Ti2LiO4 spinel by revPBE → formation energy -2.7 eV per atom
wolframite-type MoMgO4 by GGA-PBE → formation energy -2.3 eV per atom; vs experiment: MoMgO4 (C2/m): formation enthalpy -329.9 kcal/mol (298 K)
full-Heusler SnMnPd2 by GGA-PBEsol → formation energy -0.4 eV per atom
zinc-blende InP by HSE06+D3 → formation energy -0.3 eV per atom; vs experiment: formation enthalpy -85 kJ/mol (cubic)
MgB4 [Pnma] by GGA-PBE → formation energy -0.1 eV per atom; vs experiment: formation enthalpy -105.1 kJ/mol, or -0.2179 eV/atom (298 K)
B20 AlPt [P2_13] by GGA-PBEsol → formation energy -1.1 eV per atom; vs experiment: formation enthalpy -47.95 kcal/mol (298 K)
layered monoclinic GeS2 by B3LYP (remark: it relaxed far from the starting structure) → formation energy -0.4 eV per atom; vs experiment: formation enthalpy -125 kJ/mol (at 298 K, by fluorine bomb calorimetry)
alpha-MoO3 [Pnma] by revPBE (remark: it relaxed far from the starting structure) → formation energy -1.8 eV per atom; vs experiment: formation enthalpy -745.2 kJ/mol (molybdite, 298 K)
Au2V [Cmcm] by optB86b-vdW → formation energy 0.0 eV per atom
scheelite ZrGeO4 by vdW-DF2 → formation energy -2.7 eV per atom
alpha-MoSi2 [I4/mmm] by revPBE → formation energy -0.5 eV per atom; vs experiment: formation enthalpy -131.4 kJ/mol (298 K)
GdRh2Si2 [I4/mmm] by revPBE → formation energy -1.1 eV per atom
Zr2La2O7 [Fd-3m] by HSE → formation energy -3.7 eV per atom; vs experiment: formation enthalpy -4102 kJ/mol (powder, 298 K, high-temperature oxide melt drop solution calorimetry)
alpha-USi2 by RPBE → formation energy -0.3 eV per atom; vs experiment: formation enthalpy -131 kJ/mol (direct-reaction calorimetry)
AsSeI [P2_1/c] by B3LYP (remark: it relaxed far from the starting structure) → formation energy -0.2 eV per atom
VLaI5O16 [P2_1/c] by LAK → formation energy -1.1 eV per atom
NiSc [Pm-3m] by r2SCAN0 → formation energy -0.3 eV per atom; vs experiment: formation enthalpy -89.3 kJ/mol (give or take 0.024, by direct synthesis calorimetry)
smithsonite (ZnCO3) [R-3c] by r2SCANh → formation energy -1.6 eV per atom; vs experiment: formation enthalpy -194.2 kcal/mol (298 K)
Mo2C [Pbcn] by vdW-DF2 → formation energy 0.0 eV per atom; vs experiment: formation enthalpy -52.3 kJ/mol (orthorhombic, 298 K)
Tl6SI4 [P4/mnc] by MS2 → formation energy -0.5 eV per atom; vs experiment: formation enthalpy -595 kJ/mol (at 298 K, by electromotive force measurements)
FeGdO3 perovskite by r²SCAN → formation energy -2.8 eV per atom; vs experiment: formation enthalpy -1360 kJ/mol (298.15 K, solid-state electrochemical cells and DSC)
D03 Mn3Si by PET-OMATPES (a learned potential that was trained on r2SCAN), at its own relaxed structure and not DFT's → formation energy -0.3 eV per atom; vs experiment: formation enthalpy -103 kJ/mol (298 K)
SrCrO4 [P21/c] by GGA-PBEsol → formation energy -2.5 eV per atom; vs experiment: formation enthalpy -1435 kJ/mol (monoclinic)
Al2Y [Fd-3m] by vdW-DF-cx → formation energy -0.6 eV per atom; vs experiment: formation enthalpy -160 kJ/mol (give or take 0.026, at 298 K, by high-temperature Calvet calorimetry)